Calculated properties

We ran vdW-DF on Li3Al2Bi2 in C2/m and found that its E_f is -0.26 eV atom⁻¹.
We ran PET-OMat-S (machine-learned potential) on TaRuAgCo in Pmmm and found that its E_f is 0.07 eV atom⁻¹.
We ran PET-OMat-S (machine-learned potential) on HfTiS2Se2 in C2 and found that its wavenumber of the lowest-lying optical phonon at the Brillouin zone centre (negative if imaginary) is 42.60 cm^-1.
We ran GGA-PBEsol on Zn3SSe2 in P3m1 (under uniaxial strain of +1% in the [1-100] direction) and found that its directionally averaged hole effective mass (harmonic mean) is 0.257 m0, its strain energy per atom is 0.492 meV atom⁻¹ and its stress along the uniaxial loading direction (positive for tension) is 0.839 GPa.
When Sr2SnZrO6 in P4/mmm (at 3 gigapascals) is calculated with rigid-ion Morse (force field), the mean atomic volume is 13.7 Å³ per atom.
When NbVO4 in I4_1md (under uniaxial strain of -4.5% in the [001] direction) is calculated with vdW-DF-cx, the net magnetic moment μ is 0.28 Bohr magnetons per atom.
We ran GGA-PBE on SrCaCu2Se4 in P4/mmm and found that its E_f is -0.94 eV atom⁻¹.
When Sr2HfSnO6 in P4/mmm is calculated with r²SCAN, the mean atomic volume is 13.6 Å³ per atom.
We ran r²SCAN on MgSiO3 in R3c and found that its directionally averaged hole effective mass (harmonic mean) is 1.832 m0.
We ran SevenNet-l3i5 (machine-learned potential) on KAgH2O2 in Amm2 and found that its wavenumber of the lowest-lying optical phonon at the Brillouin zone centre (negative if imaginary) is -321.7 cm^-1.
We ran GGA-PBEsol on MnTe (manganese(II) telluride) in Cmcm (under uniaxial strain of -2.4% in the [010] direction) and found that its net magnetic moment μ is 0.00 Bohr magnetons per atom.
When K2ReF4Cl2 in P4/mmm is calculated with LDA, the net magnetic moment μ is 0.34 Bohr magnetons per atom.
When rock salt silver(I) chloride in Fm-3m (under uniaxial strain of -0.8% in the [001] direction) is calculated with GGA-PBE, the wavenumber of the lowest-lying optical phonon at the Brillouin zone centre (negative if imaginary) is 88.19 cm^-1, the mean clamped-ion dielectric constant is 4.950, the orientationally averaged refractive index in the long-wavelength limit is 2.225 and the birefringence Δn (n_e − n_o) is 0.020. In experiments on unstrained AgCl (Fm-3m), the electronic permittivity is 4 (square of refractive index). In experiments on unstrained AgCl (cubic, Fm-3m), the refractive index is 2.071 (293 K).
We ran PET-OMat-S (machine-learned potential) on R-phase BFO (at 2.5 gigapascals) and found that its mean atomic volume is 12.6 Å³ per atom. As measured, BiFeO3 (R3c) at ambient pressure has a volume of 12.48 Å³/atom (diffraction).
When BaSb2 in P21/m (+1.5% biaxial strain in the (001) plane) is calculated with GGA-PBEsol, the electronic density of states near the Fermi level (within about 0.2 eV) is 0.172 states/eV per atom, the strain energy per atom is 2.593 meV atom⁻¹ and the average of the two in-plane principal stresses (tension taken as positive) is 0.837 GPa.
We ran GGA-PBE on InAlNSb in Cm and found that its E_f is 0.30 eV atom⁻¹.
When Pb3Ti2SnO9 in P4mm (-2.4% (001) biaxial strain, out-of-plane dimension fixed) is calculated with HSE, the theoretical lowest direct bandgap is 3.443 eV.
We ran PET-OMat-S (machine-learned potential) on KLaSTe in R3m and found that its mean atomic volume is 34.2 Å³ per atom.
We ran LDA on NaSr2SiCl in P4mm (remark: doubtful: it includes the strain energy of another functional's geometry) and found that its E_f is -0.77 eV atom⁻¹.
When NaCo4BiO7 in Cmc2_1 is calculated with PBE+U, the E_f is -1.42 eV atom⁻¹.
When Ag5Cl3I2 in Immm (+1% biaxial strain in the (001) plane) is calculated with GGA-PBE, the m_e* is 0.21 m0.
We ran GGA-PBE on CsCl-type AgLa in Pm-3m (+2% biaxial strain in the (001) plane, other dimensions held) and found that its wavenumber of the lowest-lying optical phonon at the Brillouin zone centre (negative if imaginary) is 86.41 cm^-1.
When wurtzite indium(III) phosphide (ε = +4.5% along [0001], all other strain components zero) is calculated with PBE0, the theoretical bandgap is 1.50 eV. Experimentally, InP (P63mc) has a band gap of 1.42 eV (nanostructure, 300 K, photoluminescence).
We ran r²SCAN on LaLuO3 (lanthanum lutetium oxide) in C2/m (under uniaxial strain of +2% in the [100] direction) and found that its theoretical lowest direct bandgap is 4.363 eV. In the lab, LaLuO3 (Pnma) shows an optical gap of 5.6 eV (at an unstated temperature, on a single crystal).
We ran r²SCAN on ThOs2Si2 in I4/mmm (under uniaxial strain of +1.5% in the [001] direction) and found that its a-axis lattice constant is 4.209 Å, its c-axis length is 9.904 Å, its crystal density is 12.66 g/cm³, its average nearest-neighbor distance ⟨d_NN⟩ is 2.573 Å, its shortest Th–X distance (X in the first shell) is 3.249 Å and its distance from thorium to the furthest atom in its first coordination sphere is 3.638 Å. As measured, unstrained ThOs2Si2 (I4/mmm) has a = 4.19 Å.
We ran PBE+D3(BJ) on Bi3Sb3Te4Se2 in P3m1 and found that its a-axis lattice constant is 4.285 Å, its c-axis length is 23.18 Å, its crystal density is 7.481 g/cm³ and its average nearest-neighbor distance ⟨d_NN⟩ is 2.992 Å.
When In2GaAl3N6 in P3m1 is calculated with LDA, the bulk modulus B_0 is 238 GPa.
When Rb2Li2TeSe3 in P3m1 (at 0.5 gigapascals) is calculated with PET-OMat-S (machine-learned potential), the mean atomic volume is 31.8 Å³ per atom.
We ran GGA-PBE on Sr2HfSnSe6 in P4/mmm (at 2.5 gigapascals) and found that its theoretical bandgap is 0.00 eV.
We ran GGA-PBE on ordered In0.5Ga0.5Sb in P3m1 (keeping the InAlSb2 lattice) and found that its G_VRH is 22.50 GPa, its E_VRH is 56.87 GPa, its stiffness matrix element C11 is 71.60 GPa, its stiffness matrix element C12 is 27.12 GPa, its stiffness matrix element C13 is 19.07 GPa and its stiffness matrix element C33 is 87.51 GPa.
When BaSnO2 in P4mm (-2.25% (001) biaxial strain, out-of-plane dimension fixed) is calculated with GGA-PBE, the theoretical bandgap is 1.05 eV.
We ran PW91 on wurtzite InAs in P63mc and found that its bulk modulus B_0 is 49 GPa. Measurements on InAs (F-43m) find a bulk modulus of 58 GPa.